Calculated properties

## Ge$_3$Te$_2$S$_4$ (space group Fdd2, #43)
HSEsol results
ΔE$_f$: -0.25 eV per atom

## VMnAs (space group Amm2, #38)
r²SCAN results
mass density: 7.12 g cm⁻³
energy relative to competing phases: 101 meV atom⁻¹
cohesive energy per atom: 3.98 eV per atom
DOS at E$_F$: 0.43 per eV per atom

## Gd$_2$CuSi (space group Fm$\bar{3}$m, #225)
PBE results
maximum magnetic moment on an individual atom: 7.12 Bohr magnetons
J$_s$: 1.97 T
magnitude of the spin polarization at the Fermi level: 7 %
FM stabilisation energy against the most favourable competing order: 27 meV per magnetic atom

## Gd$_2$U$_{14}$O$_{31}$ (space group Fmm2, #42)
r2SCAN+U results
mass density: 10.45 g cm⁻³

## W2I3Cl3 (space group P-62m)
r2SCAN+U+rVV10 results
net magnetization: 0.00 μB per atom

## Ba$_2$LuO$_3$Cl (space group P4/nmm, #129)
r²SCAN results
ΔE$_f$: -3.28 eV per atom

## NaFe$_2$GeN (space group Cmcm, #63)
r²SCAN results
theoretical E$_{gap}$: 0.00 eV

## A-site-ordered perovskite CaCu$_3$Ti$_4$O$_{12}$
r²SCAN results
mass density: 5.06 g cm⁻³
energy relative to competing phases: 8 meV atom⁻¹
cohesive energy per atom: 5.91 eV per atom

## Mg$_2$TaN$_3$ (space group Cmc2$_1$, #36)
HSE06 results
theoretical E$_{gap}$: 4.22 eV

## K$_2$Au$_2$TeSe (space group Pmmn, #59)
PBE results
ΔE$_f$: -0.68 eV per atom

## Ac$_2$SbI$_3$ (space group Pc, #7)
r2SCAN+D4 results
V/N: 43.6 A^3/atom

## CsK2Bi (space group P63mc)
HSE06 results
theoretical lowest direct bandgap: 0.55 eV

## TiVN2 (space group R-3m), no spin
r²SCAN results
modulus of rigidity (G): 198 GPa
elastic modulus: 490 GPa

## ordered LiI$_{0.5}$Cl$_{0.5}$ (space group P$\bar{4}$m2, #115)
r2SCAN+rVV10 results
net magnetization: 0.00 μB per atom

## ErVB4 (space group Cmmm)
PBE results
V/N: 9.9 A^3/atom
experimental value: ErVB4 (Pbam): volume 9.90 Å³/atom (293 K, diffraction)

## BaPoO$_3$ (space group R3c, #161)
HSE06 results
theoretical lowest direct bandgap: 3.36 eV
mass density: 7.41 g cm⁻³

## CaSm$_3$H$_6$ (space group R$\bar{3}$m, #166)
PBE results
mass density: 5.27 g cm⁻³
energy relative to competing phases: 19 meV atom⁻¹
DOS at E$_F$: 0.40 per eV per atom

## SrZn$_2$Sb$_2$ (space group P$\bar{3}$m1, #164)
r²SCAN results
mass density: 5.63 g cm⁻³
energy relative to competing phases: -42 meV atom⁻¹
cohesive energy per atom: 2.57 eV per atom

## W$_2$Ni$_3$Os$_3$ (space group Pmn2$_1$, #31)
PBE results
mass density: 17.24 g cm⁻³
energy relative to competing phases: 16 meV atom⁻¹
cohesive energy per atom: 7.11 eV per atom
DOS at E$_F$: 0.66 per eV per atom

## CaBe(CO$_3$)$_2$ (space group C222$_1$, #20)
HSE06 results
ΔE$_f$: -2.17 eV per atom

## CsFeCrF$_7$ (space group P2$_1$, #4)
r2SCAN+U results
ΔE$_f$: -2.92 eV per atom

## Cs2TlGaTe4 (space group I-42m)
r²SCAN results
ΔE$_f$: -0.78 eV per atom

## Li$_3$CuF$_6$ (space group P2$_1$/c, #14)
r²SCAN results
maximum magnetic moment on an individual atom: 1.22 Bohr magnetons
J$_s$: 0.25 T
FM stabilisation energy against the most favourable competing order: 1 meV per magnetic atom

## NaSmSe$_2$ (space group Fd$\bar{3}$m, #227)
PBE results
mass density: 5.09 g cm⁻³

## Ti2CuH2 (space group I4/mmm)
PBEsol+DMFT at 600 K with a fixed double counting, paramagnetic results
correlation-induced mass enhancement calculated with DMFT: 1.2
DMFT Sommerfeld coefficient C$_{el}$/T per formula unit: 12.2 mJ/(mol K²)
max. local √⟨m_z²⟩ (DMFT): 1.67 Bohr magnetons
maximum persistent local moment μ$_{loc}$ (one Cartesian component, paramagnetic DMFT): 0.2 Bohr magnetons

## CrVO$_4$ (space group Cc, #9), start: HSE06
spin-polarised G0W0@HSE06 results
separation between the conduction band edge and the lowest unoccupied d level in G₀W₀ starting from HSE06: 0.00 eV

## Sr$_2$BC$_2$N$_2$(CN) (space group Cm, #8)
r²SCAN results
V/N: 16.7 A^3/atom

## YScH$_4$ (space group P4/mmm, #123)
r²SCAN results
ΔE$_f$: -0.76 eV per atom

## ZnMnTaVO6 (space group R3)
r²SCAN results
maximum magnetic moment on an individual atom: 4.01 Bohr magnetons
J$_s$: 0.00 T

## RbFeVO$_4$ (space group I$\bar{4}$, #82)
r²SCAN results
V/N: 18.2 A^3/atom

## TlMnRhSe$_3$ (space group Cmcm, #63)
r²SCAN results
V/N: 22.9 A^3/atom

## delafossite LuAgO2 (space group R-3m)
HSE06 results
theoretical lowest direct bandgap: 4.38 eV